With HSEsol+SOC, we obtain for the (010) surface plane of KHg2AlS4 in I222 (11.2 Å film) a calculated bandgap energy of 2.9 eV.
Calculations on a Bi atom occupying a S lattice site in Cd4SSeTe2 in I-42m (1 in 4) with r²SCAN yield a unit cell dimension a of 6.301 Å, a c-axis lattice parameter of 12.77 Å, an average bond length at the dopant site (4 nearest neighbors) of 2.837 Å and a per-atom volume change ΔV/V0 of 2.259 %.
With r2SCAN+D3(BJ), we obtain for a Be atom occupying a Si lattice site in lutetium pyrosilicate in C2/m (1 in 6) a calculated widest band gap in the vicinity of the Fermi level of 4.292 eV and a calculated energy gap between occupied and unoccupied states of 0.824 eV. When undoped Lu2Si2O7 (C2/m) is measured, the optical gap is 7.15 eV (10 K, exciton peak in synchrotron VUV luminescence excitation).
With SevenNet-l3i5 (machine-learned potential), we obtain for CoNiCu2 in P3m1 a GH of 54.01 GPa, a VRH Young's modulus of 147.2 GPa, an elastic stiffness c11 of 263.0 GPa, an elastic stiffness c12 of 161.9 GPa, an elastic stiffness c13 of 116.4 GPa and an elastic stiffness c33 of 292.8 GPa.